Calculated properties

When Sn₃Ge₂C [I4̄m2] (+2% uniaxial deformation along [001], cell otherwise fixed) is calculated with HSE12s, the theoretical bandgap energy is 0.00 eV.
We ran PET-OMat-S+D3(BJ) (machine-learned potential) on KMg₃ZnPAs₂ [Pmm2] and found that its bulk elastic modulus is 35 GPa.
When SrEuCu₂As₂ [P3̄m1] is calculated with r2SCAN, the elastic stiffness constant C13 is 35.18 GPa, the elastic stiffness constant C33 is 94.04 GPa, the elastic stiffness constant C44 is 40.89 GPa, the highest spin magnetic moment among all atomic sites is 6.879 μ_B, the Poisson's ratio (Voigt–Reuss–Hill average) is 0.217 and the polycrystalline longitudinal sound velocity is 4.421 km s⁻¹.
When TaAu [P4/mmm] is calculated with MS2, the density of states N(E) averaged over approximately E_F ± 0.2 eV is 0.669 states/eV per atom and the Fermi velocity averaged over the Fermi surface is 6.303 10⁵ m/s.
When BeCu2GeTe4 [I-42m] is calculated with LDA (remark: doubtful: it includes the strain energy of another functional's geometry), the formation energy is -0.10 eV/atom.
We ran Stillinger-Weber (force field) on Cd₅SSe₃Te [R3m] (P = 4 GPa) (remark: without LO-TO splitting) and found that its top zone-centre optical mode is 372 cm^-1.
We ran r2SCAN on CoNiSn4 [R-3m] and found that its density of states N(E) averaged over approximately E_F ± 0.2 eV is 0.338 states/eV per atom.
When HgNi [Pm3̄m] is calculated with r2SCAN+SOC, the density of states N(E) averaged over approximately E_F ± 0.2 eV is 0.601 states/eV per atom.
When NaLiBr₂ [P4/mmm] is calculated with LDA, the V/N is 21.8 Å^3/atom.
When Hf₂TaSe₄Te₂ [P3m1] is calculated with r2SCAN+D3(BJ), the a-axis lattice constant is 3.732 angstrom, the lattice constant c is 19.28 angstrom, the D_calc is 7.918 g/cc, the avg. NN distance r_NN is 2.687 angstrom, the min. Hf–1NN distance is 2.637 angstrom and the d_max from Hf to its first coordination shell is 2.862 angstrom.
We ran r2SCAN on Rh₂ZnSi [P4/mmm] and found that its V/N is 13.0 Å^3/atom.
When Ti2MoC2Si [P-6m2] is calculated with MS-B86bl, the V/N is 11.9 Å^3/atom.
When HfZrCo4 [F-43m] is calculated with r2SCAN, the formation energy is -0.17 eV/atom.
When NbTiMo₄ [Cmm2] is calculated with PET-OMAD-S (machine-learned potential), the minimum optical phonon frequency ω_min at the Γ point (imaginary modes negative) is 66.17 cm^-1.
We ran HSE06 on B₂NP [P4̄m2] (+2% uniaxial deformation along [001], cell otherwise fixed) and found that its theoretical minimum direct band gap is 1.534 eV.
We ran PET-OMAD-S (machine-learned potential) on CdBeSe₂ [Cm] and found that its formation energy is -0.64 eV/atom.
When NbWGe [P-62m] is calculated with rev-vdW-DF2, the density of states N(E) averaged over approximately E_F ± 0.2 eV is 0.405 states/eV per atom.
When NaAl2S3I [Cm] is calculated with r2SCAN (remark: without LO-TO splitting), the top zone-centre optical mode is 484 cm^-1.
When EuZnSi (P63/mmc) is measured, the volume is 23.02 Å³/atom (diffraction). When EuZnSi [P6₃/mmc] is calculated with PBEsol, the V/N is 20.8 Å^3/atom.
We ran DSH on MgS [P4₂/mnm] (cell parameters taken from MgSe) and found that its theoretical minimum direct band gap is 4.779 eV.
When TiPt₃S₆Te₂ [P3m1] is calculated with r2SCAN+D3(BJ) (remark: without LO-TO splitting), the top zone-centre optical mode is 362 cm^-1.
When HfTeCl2 [R3m] is calculated with PET-MAD-S 1.6 (machine-learned potential), the minimum optical phonon frequency ω_min at the Γ point (imaginary modes negative) is 69.07 cm^-1.
When MgCdSe₂ [P1] is calculated with PBEsol (remark: doubtful), the static ε_r is 10.2.
We ran BEEF-vdW on Na₂BaO₂ [P3̄m1] (remark: without LO-TO splitting) and found that its top zone-centre optical mode is 373 cm^-1.